Task: estimate the LDA result for wurtzite GaN (P63mc).
Answer: volume per atom 11.2 A^3/atom
Experiment gives it a volume of 11.52 Å³/atom (diffraction).

Q: What does PBEsol give for Mg3Zn2Se5 (C2/m)?
A: The volume per atom is 19.5 A^3/atom.

Q: What does LDA give for B2 YRh (Pm-3m)?
A: The volume per atom is 18.8 A^3/atom.
As measured, it has a volume of 19.77 Å³/atom (diffraction).

Task: estimate the LDA result for RhIrBaO$_{6}$ (P312, #149) (-1% axial strain in the [0001] direction).
Answer: volume per atom 14.1 A^3/atom

Q: What does LDA give for CuAl2Se3I (Cm) (at 2 GPa)?
A: The volume per atom is 23.2 A^3/atom.

Q: What does HSE06 give for Ru3AgCu2 (P4/mmm)?
A: The volume per atom is 13.6 A^3/atom.

Task: estimate the r2SCAN result for Na$_{3}$P (P6/mmm, #191).
Answer: volume per atom 30.4 A^3/atom
In the lab, Na3P (P63/mmc) shows a volume of 23.32 Å³/atom (165 K, diffraction).

Q: What does Stillinger-Weber (force field) give for ZnCdTe$_{2}$ (Pmc2$_{1}$, #26)?
A: The volume per atom is 31.1 A^3/atom.

Q: What does PBEsol give for AlY$_{3}$N (Pm$\bar{3}$m, #221) ((111) plane strained biaxially by -1.6%)?
A: The volume per atom is 20.6 A^3/atom.

Task: estimate the vdW-DF-C09 result for Sn5Ge4Si (Imm2) (at 6 GPa).
Answer: volume per atom 26.4 A^3/atom

Q: What does rVV10 give for Pb3Sb2S4Te2 (R-3m)?
A: The volume per atom is 29.1 A^3/atom.

Task: estimate the r2SCAN result for Bi$_{2}$Li$_{3}$Cs$_{3}$ (R$\bar{3}$m, #166).
Answer: volume per atom 41.9 A^3/atom